DFT results

Formula, Symmetry, System, experimental value, Theory, Remark, Result
disodium ditungstate, "Cmce, No. 64", -, -, LDA, -, "computed smallest direct band-gap energy E_g,dir 3.89 eV"
barium zinc diphosphate, "P-1, No. 2", -, -, revPBE, -, static k value 11.2
NaVSi2O6, C2/c, -, "a = 9.634, b = 8.741, c = 5.296 Å (on the paper's own axes)", revPBE, -, "a-axis length 9.861 angstrom; lattice parameter b 8.872 angstrom; length of lattice vector c 5.394 angstrom; ∠(a, c) 106.72 °"
antifluorite Li2Te, Fm-3m, -, "formation enthalpy -85 kcal/mol, or -1.23 eV/atom (298 K)", rev-vdW-DF2, -, formation energy -1.06 eV/atom
rock salt NaCl, -, -, electronic permittivity 2.25 (table mostly at 300 K), revPBE, -, optical dielectric constant 2.38
211 MAX phase Nb2AlC, -, -, -, r²SCAN+D3, -, mean atomic volume 14.4 Å3/atom
beryllium, "P63/mmc, No. 194", -, -, optB86b-vdW, "the same as without the splitting, since it has no polar mode", frequency of the highest optical mode at Γ with LO–TO splitting 694 cm-1
chromous orthosilicate, "Fddd, No. 70", -, -, optB86b-vdW, -, computed E_g 1.72 eV
cubic dimagnesium germanide, -, -, "C44 47 GPa (single crystal, 298 K, adiabatic)", BEEF-vdW, -, elastic constant C33 107 GPa; elastic constant C44 42.9 GPa; elastic constant C66 42.9 GPa
orthorhombic potassium tetrathioantimonate, -, -, volume 29.12 Å³/atom (diffraction), rVV10, -, mean atomic volume 28.6 Å3/atom
scheelite-type SrMoO4, I41/a, on the r2SCAN structure, -, r²SCAN0, -, "computed smallest direct band-gap energy E_g,dir 6.31 eV"
monoclinic hafnium dioxide, -, -, "formation enthalpy -1144.7 kJ/mol (monoclinic, 298 K)", vdW-DF-cx, -, formation energy -3.64 eV/atom
silicon(IV) iodide, "Pa-3, No. 205", -, a = 12.01 Å (cubic), revTPSS, it relaxed far from the starting structure, a-axis length 14.134 angstrom
Re2P, "Pnma, No. 62", -, -, PBE, -, shear modulus (isotropic average) 185 GPa; orientation-averaged Young's modulus 460 GPa; isotropic Poisson's ratio 0.244; elastic constant C11 632 GPa; elastic constant C12 203 GPa; elastic constant C13 188 GPa
sodium triborate, "P21/c, No. 14", -, volume 11.12 Å³/atom (diffraction), PBE, -, mean atomic volume 11.6 Å3/atom
rhombohedral antimony tritelluride, "R-3m, No. 166", -, refractive index 9 (trigonal), HSE06, "of the electrons alone, at long wavelengths", refractive index n 5.09; birefringence δ 2.10
B1 calcium monosulfide, -, -, highest zone-centre phonon 232 cm⁻¹ (infrared spectroscopy), rVV10, without LO-TO splitting, highest optical phonon frequency at Γ 225 cm-1
CaIrO3, Cmcm, -, -, BEEF-vdW, -, shear modulus (isotropic average) 70.4 GPa; orientation-averaged Young's modulus 182 GPa; isotropic Poisson's ratio 0.296; elastic constant C11 352 GPa; elastic constant C12 80.2 GPa; elastic constant C13 57.3 GPa
C15 YFe2, Fd-3m, -, -, rev-vdW-DF2, -, mean atomic volume 15.5 Å3/atom
gray antimony (Sb), -, -, volume 30.14 Å³/atom (diffraction), PBE0, -, mean atomic volume 31.4 Å3/atom
Mn15Si26, "I-42d, No. 122", -, -, LDA, -, net magnetization 0.00 Bohr magnetons per atom
LuPd3, Pm-3m, -, volume 16.43 Å³/atom (diffraction), vdW-DF-cx, -, mean atomic volume 16.3 Å3/atom
B2 titanium nickelide, -, -, "Young's modulus 83 GPa (austenite, approximate), Poisson's ratio 0.33 (austenite), C11 180 GPa (B2), C12 150 GPa (B2); TiNi (phase not stated): shear modulus 27 GPa (parent (austenite) phase)", vdW-DF2, -, shear modulus (isotropic average) 22.1 GPa; orientation-averaged Young's modulus 63.0 GPa; isotropic Poisson's ratio 0.425; elastic constant C11 154 GPa; elastic constant C12 134 GPa; elastic constant C13 134 GPa
cassiterite (tin(IV) oxide), -, -, -, HSEsol, -, frequency of the highest optical mode at Γ with LO–TO splitting 792 cm-1
α-dibismuth trimolybdenum dodecaoxide, -, -, -, HSEsol, "of the electrons alone, at long wavelengths", refractive index n 2.18; birefringence δ 0.124
CsCl-type caesium iodide, -, -, zone-centre TO phonon 63.71 cm⁻¹, rVV10, -, TO phonon wavenumber at the Brillouin zone centre 65.3 cm-1
rock salt tin monotelluride, -, -, "shear modulus 20.8 GPa (isotropic average of measured elastic constants), Young's modulus 51.2 GPa (ultrasonic pulse echo), Poisson's ratio 0.3 (ultrasonic pulse echo), C11 112.5 GPa (298 K), C12 7.5 GPa (298 K)", LDA, -, shear modulus (isotropic average) 32.3 GPa; orientation-averaged Young's modulus 80.0 GPa; isotropic Poisson's ratio 0.238; elastic constant C11 146 GPa; elastic constant C12 3.5 GPa; elastic constant C13 3.5 GPa
hcp scandium, -, -, -, PBE0, -, local spin moment on Sc 0.47 Bohr magnetons
Pb4Ga4GeS12, "P-421c, No. 114", -, "band gap 2.35 eV (tetragonal, approximate)", vdW-DF-cx, -, "computed smallest direct band-gap energy E_g,dir 2.24 eV"
ZnTe, F-43m, -, static permittivity 10.1, HSEsol, -, static k value 9.9
NaCl-type calcium monoselenide, -, -, -, BLYP, -, elastic constant C33 92.4 GPa; elastic constant C44 27.7 GPa; elastic constant C66 27.7 GPa
kagome CsTi3Bi5, -, -, -, r²SCAN0, -, net magnetization 0.00 Bohr magnetons per atom